Calculated properties

Crystal, Space group, Theory, Remark, Result, observed
Na2CoH5, #42, r2SCAN, -, volume 11.2 Å3/atom, -
Ra2AcNbO6, I4/m, r²SCANh, -, E_form -3.20 eV per atom, -
NaOs2Si2, I4/mmm, r²SCAN+rVV10, -, crystal density 9.39 g/cm3; ΔE vs. competing phases 114 meV atom⁻¹; electronic DOS g(EF) 0.58 per eV per atom, -
galena (PbS), Fm-3m, r2SCAN, -, crystal density 7.45 g/cm3; cohesion energy 3.55 eV per atom, "density = 7.5 g/cm³ (cubic), cohesive energy = 570 kJ/mol, or 2.95 eV per atom (heats of formation)"
Ni2In, #194, r2SCAN, -, crystal density 9.38 g/cm3; ΔE vs. competing phases 175 meV atom⁻¹; cohesion energy 3.87 eV per atom; electronic DOS g(EF) 0.77 per eV per atom, -
Ba2Cd3Al, R-3m, r²SCAN+rVV10, -, volume 28.5 Å3/atom, -
Na3VO4, R3c, r2SCAN, -, E_form -2.32 eV per atom, Na3VO4 (phase not stated): formation enthalpy = -2.28 eV/atom (298 K)
Cs2SnGeI6, #225, HSE06, -, theoretical energy gap 0.62 eV, "Cs2SnGeI6 (alloy, R3m): band gap = 1.5 eV (film, optical absorption)"
thorium(IV) selenide, #189, HSE06, -, theoretical smallest valence-to-conduction band separation at the same k-point 0.59 eV, -
La2Co2PdP4, #115, r2SCAN, the magnetic order is undecided, magnetization M 0.00 μB/atom, -
TlHgSeS, #5, r2SCAN, -, high-frequency dielectric constant ε∞ (r2SCAN) 7.75, -
ordered CsGe0.5Si0.5, #5, r2SCAN, -, magnetization M 0.00 μB/atom, -
Nd5Fe4Ni15B6, #191, r2SCAN, -, crystal density 8.23 g/cm3; ΔE vs. competing phases 75 meV atom⁻¹; electronic DOS g(EF) 0.64 per eV per atom, -
LiOH·2H2O, P1, r²SCAN+rVV10, -, magnetization M 0.00 μB/atom, -
K2VO2(AsO4), #26, r2SCAN, -, rigidity modulus 14.9 GPa; Young's modulus 39 GPa, -
Na2As2Se3S, #1, r2SCAN, -, E_form -0.67 eV per atom, -
NeTl2Ca3O4, #166, r²SCAN+rVV10, -, volume 17.6 Å3/atom, -
Mg3UN4, #139, r2SCAN, -, magnetization M 0.00 μB/atom, -
LiZrRuH6, #216, r2SCAN, -, maximum local magnetic moment 0.22 μB; μ_0M_s 0.08 T; abs((N_↑ − N_↓)/(N_↑ + N_↓)) at EF 51 %; energy change from FM to the most stable non-FM ordering 11 meV per magnetic atom, -
Zn2NiF6, #162, r²SCAN+rVV10, -, magnetization M 0.00 μB/atom, -
RbLiWO4, #173, PBE, -, E_form -2.27 eV per atom, -
MnAs2, #205, r2SCAN, -, "energy gain of the most stable spin configuration, collinear or otherwise, over ferromagnetic alignment 0.0 meV per magnetic atom", -
BaSrGaTaO6, #216, r2SCAN, -, ΔE vs. competing phases 8 meV atom⁻¹, -
LiCoF6, #148, r²SCAN+U, -, magnetization M 0.00 μB/atom, -